Calculated properties

Ag₃Sb in Pmmn, No. 59 / WC (remark: doubtful: it includes the strain energy of another functional's geometry) / heat of formation: 0.03 eV/atom; vs measured: formation enthalpy = -0.5199 kJ/mol (powder)
CaScSe₂ in P4/mmm, No. 123 / optB88-vdW / heat of formation: -1.94 eV/atom
Ti5Ir3 in P4/mmm / r2SCAN+rVV10 / heat of formation: -0.81 eV/atom
Mg3Pt2Cu in Cmmm / DFT (PBEsol) / heat of formation: -0.56 eV/atom
Co₂FeZn in P4/mmm, No. 123 / DFT (PBEsol) / heat of formation: 0.00 eV/atom
BeGePAs in Cc, No. 9 / MS-PBEl / heat of formation: -0.28 eV/atom
CuBS₂ in P2₁, No. 4 / DFT-LDA / heat of formation: -0.41 eV/atom
HfAu₂Cu in P4/mmm, No. 123 / HSE06 hybrid DFT / heat of formation: -0.30 eV/atom
CaY₂AlO in P4/mmm, No. 123 / r2SCAN meta-GGA / heat of formation: -1.48 eV/atom
Re₂CoAl₃ in P4/mmm, No. 123 / WC (remark: doubtful: it includes the strain energy of another functional's geometry) / heat of formation: -0.17 eV/atom
Cs3ClBr2 in P-3m1 / HSE06 hybrid DFT / heat of formation: -2.01 eV/atom
MgCuIn in I4mm, No. 107 / WC / heat of formation: 0.02 eV/atom